## SnPt₂O₆ (C2/m, No. 12)
SevenNet-l3i5+D3(BJ) (machine-learned potential) results
bulk modulus: 67 GPa

## CrTi3C2N2 (P4mm), neutral C vacancy (next to 1 Cr and 5 Ti), 32-atom cell
DFT (PBEsol) results
density of states within about 0.4 eV of the Fermi level: 0.383 states/eV per atom
spin polarisation near the Fermi level: -1.53 %
net spin moment of the cell: 0.695 μB
largest spin moment on one atom: 1.888 μB

## SrZn2InGa (I4mm)
DFT (PBEsol) results
remark: without LO-TO splitting
highest zone-center phonon frequency: 184 cm⁻¹

## BaMgIn₃Ga (P3m1, No. 156)
MACE-MPA-0 (machine-learned potential) results
formation energy: -0.28 eV per atom

## Ba₃NbFe₂O₉ (P3̄m1, No. 164), neutral V_{Ba} (site 1 of 2), 30 atoms per supercell, pure elements as reference
DFT-LDA results
remark: doubtful: it includes the strain energy of another functional's geometry
formation energy: 8.56 eV

## SrIrPdGa₂ (P4/nmm, No. 129)
PET-OMat-S (machine-learned potential) results
volume: 20.0 Å³ per atom

## Zr₃Ti₂S₁₀ (C2/m, No. 12)
MACE-MPA-0+D3(BJ) (machine-learned potential) results
volume: 21.0 Å³ per atom

## TiSiC2 (R3m)
DFT (PBEsol) results
remark: doubtful
hole mass (harmonic mean over directions): 1.744 m_e

## ScNi₅ (P6/mmm, No. 191), Al_{Ni} (6-fold site), doped with 3.33% aluminum
DFT (PBEsol) results
density of states within about 0.4 eV of the Fermi level: 1.110 states/eV per atom
spin polarisation near the Fermi level: -11.31 %
largest spin moment on one atom: 0.180 μB

## BaCa₂Au₂ (Cmc2₁, No. 36), Sr_{Ba}, sublattice concentration 1/6
DFT (PBEsol) results
substitution energy: 0.00 eV

## P (P-3m1), sheet, 3 layers
rev-vdW-DF2 results
ionization potential: 5.47 eV

## ZnAs₂ (I4₁22, No. 98), neutral Asᵢ, 24 atoms/cell
DFT (r2SCAN) results
calculated widest gap near the Fermi level: 0.413 eV
calculated gap between filled and empty levels: 0.000 eV
experiment: undoped ZnAs2 (monoclinic, P21/c): band gap = 1.05 eV (exciton optical spectroscopy)

## pyrite-type GeN₂, Be_{Ge}, sublattice concentration 1/16
DFT (r2SCAN) results
lattice constant a: 4.668 Å
mean distance from the doped site to its 6 nearest neighbours: 1.980 Å
change in volume per atom: -0.674 %

## AgBiOSe (P4/nmm)
MN12-SX results
calculated widest gap near the Fermi level: 1.228 eV
calculated gap between filled and empty levels: 1.228 eV
experiment: band gap = 0.96 eV (powder, optical characterization)

## Mg₄Rh₅Zn (P4/mmm, No. 123), neutral V_{Mg} (8-fold site), 40 atoms per supercell, pure elements as reference
r2SCAN+SOC results
remark: doubtful: it includes the strain energy of another functional's geometry
formation energy: 3.38 eV

## Cs4BiSbO5 (Cm)
optB88-vdW results
formation energy: -1.66 eV per atom